First-principles data

When BaZrO3 (Pm-3m) is measured, the smallest direct gap is 4.89 eV (cubic perovskite, UV-visible transmittance). We ran GW (G₀W₀@PBE) on cubic BZO and found that its theoretical minimum vertical band gap is 4.758 eV.